DFT results

calcite-type ferric borate in R-3c
functional: r²SCAN+U
stabilisation energy of spiral magnetic order with respect to the lowest-energy collinear order: 0.0 meV per magnetic atom
proportion of the spin-twist energy penalty cancelled by competing interactions: 15 %
deviation from collinearity of the nearest mutually rotated spins in the spin spiral: 0.00 °
spin-spiral twist rate q: 0 ° per nm

half-Heusler YNiBi in F-43m
functional: r2SCAN
bulk elastic modulus: 88 GPa

Zr2Mn4P3 in Amm2
functional: r2SCAN
net spin moment: 1.44 μB per atom

chalcopyrite CaGeN2
functional: r²SCANh
enthalpy of formation: -0.80 eV per atom

FePt2Be in I4/mmm
functional: r2SCAN
bulk elastic modulus: 221 GPa

cotunnite-type strontium hydride in Pnma
functional: r2SCAN
shear modulus: 27 GPa
elastic modulus (E): 65 GPa

CeTiGe in I4/mmm
functional: r2SCAN
shear modulus: 48 GPa
elastic modulus (E): 119 GPa

Hf2Fe3Si in P63/mmc, (11-22) surface
functional: r²SCAN+rVV10
WF: 4.00 eV

metaboric acid (HBO2) in P2_1/c
functional: r²SCAN+rVV10
bulk elastic modulus: 32 GPa

Rb3(CO3)F in R-3c
functional: r²SCAN+rVV10, harmonic
lowest zone-center optical phonon frequency from r2SCAN (imaginary modes shown as negative): 46 1/cm
highest zone-centre mode frequency from r²SCAN, neglecting LO–TO splitting: 1396 1/cm
lowest cell-doubling phonon frequency (r2SCAN, negative if imaginary): 27 1/cm
phonon ω_min (r2SCAN, negative if imaginary, else 0): 0 1/cm
maximum phonon energy ħω_max (r²SCAN): 1441 1/cm
mean phonon wavenumber at the r²SCAN level: 347 1/cm

Li5PS in P63/mmc, (10-10) surface
functional: r2SCAN
surface energy γ: 0.46 J m-2

Ni2TiAl in Fm-3m
functional: r2SCAN
net spin moment: 0.00 μB per atom

SnTe in R3m
functional: r²SCAN+rVV10
shear modulus: 24 GPa
elastic modulus (E): 60 GPa
measured: SnTe (Fm-3m): shear modulus = 20.8 GPa (isotropic average of measured elastic constants), Young's modulus = 51.2 GPa (ultrasonic pulse echo)

Sc4IrGa12 in Im-3m, (1 0 0) surface
functional: r2SCAN
surface energy γ: 1.21 J m-2

cobaltite (cobalt arsenic sulfide)
functional: r2SCAN
net spin moment: 0.00 μB per atom

Li2Si2O5 in Ccc2
functional: r²SCAN+rVV10
bulk elastic modulus: 85 GPa

PtCrO4 in Cmmm
functional: HSE06
mean atomic volume: 10.0 Å3/atom

omeiite (OsAs2) in Pnnm
functional: HSE06
mean atomic volume: 16.8 Å3/atom
measured: volume = 16.82 Å³/atom (diffraction)

ErMg3Ni8 in R3m
functional: r2SCAN
enthalpy of formation: -0.26 eV per atom

niccolite (nickel arsenide)
functional: r2SCAN
density ρ: 7.85 g/cm3
total density of states (TDOS) at EF: 0.465 per eV per atom
measured: density = 7.78 g/cm³ (nickeline, specific gravity)

Li3Ca2SbO6 in C2/m
functional: r2SCAN
mean atomic volume: 11.3 Å3/atom

Cs2Hg3I8 in Cm, gap: HSE06, wavelength: 589, thickness: 500
functional: r2SCAN
calculated Kane parameter Ep for the transition across the lowest direct bandgap: 1.51 eV

MgHg2Cd2Te5 in I-4m2, light: lamp, lifetime: 1, gap: HSE06, bands: semilocal
functional: AMSET (on r²SCAN's bands)
electron mobility μn in the solar cell: 675.8 cm²/Vs
μh in the photovoltaic cell: 33.3 cm²/Vs

FeCo5Ga2 in P4/mmm, (1 0 0) surface
functional: r2SCAN
surface energy γ: 2.12 J m-2

hexagonal antiperovskite Ba3SbN, (21-30) surface
functional: r2SCAN
remark: perhaps lowered by a distortion
surface energy γ: 0.55 J m-2

MgSb2Te4 in R-3m, (0001) surface
functional: r²SCAN+rVV10
surface energy γ: 0.16 J m-2

InSnAs in Imm2
functional: r²SCAN+rVV10
mean atomic volume: 30.4 Å3/atom

Co2MnSi in Imm2, (1 1 0) surface
functional: r2SCAN
WF: 4.55 eV

half-Heusler LiMgSb
functional: HSE06
calculated E_gap: 1.45 eV

Sc2Ni in Fd-3m
functional: r2SCAN
mean atomic volume: 18.3 Å3/atom

ordered Cd0.5Zn0.5S in P-4m2
functional: G0W0 with the Wannier-Mott model (from r²SCAN)
remark: with the binding by the Wannier-Mott model
calculated optical band gap (G0W0-BSE): 2.78 eV
lowest direct excitonic transition energy from G₀W₀ and the Bethe–Salpeter equation: 2.78 eV

iron(II) pyrophosphate (Fe2P2O7) in P2_1/c
functional: r²SCAN+U
calculated smallest valence-to-conduction band separation at the same k-point: 3.46 eV